Computed values

Formula & Space group & System & Functional & Volume [Å³ per atom] & lab value \\
\hline
cubic intermetallic ZnTiAg2 & #225 & - & DFT (LDA) & 15.2 & - \\
orthorhombic cadmium manganese oxide (Cd2MnO4) & #69 & at a pressure of 2.5 GPa & DFT (LDA) & 10.8 & - \\
rhombohedral HfWCGe & #160 & - & DFT (PBEsol) & 14.3 & - \\
delta′-NbN & - & - & DFT (r2SCAN) & 10.9 & volume = 10.55 Å³/atom (diffraction) \\
orthorhombic CdGeAs2 & #38 & -1% (001) biaxial strain & DFT (PBE) & 26.6 & - \\
tetragonal sodium cadmium antimonide (NaCdSb) & #129 & - & vdW-DF-cx & 27.3 & - \\
monoclinic K3GdAs2S8 & #15 & - & PBE+U & 29.4 & volume = 27.30 Å³/atom (200 K, diffraction) \\
GeSi3C3Sn & P3m1 & at 9 GPa & TPSS & 13.4 & - \\
tetragonal copper lead titanium oxide (Cu2PbTiO4) & #119 & at a pressure of 5 GPa & PET-OMat-S (machine-learned potential) & 12.7 & - \\
tetragonal lead titanium tin oxide (Pb2TiSnO6) & #107 & +1% (001) biaxial strain & revPBE & 15.7 & - \\
NiSi2 & Fm-3m & - & DFT (PBE) & 13.4 & volume = 13.17 Å³/atom (diffraction) \\
cubic manganese zinc germanide (Mn7Zn6Ge2) & #227 & - & DFT (PBE) & 14.2 & - \\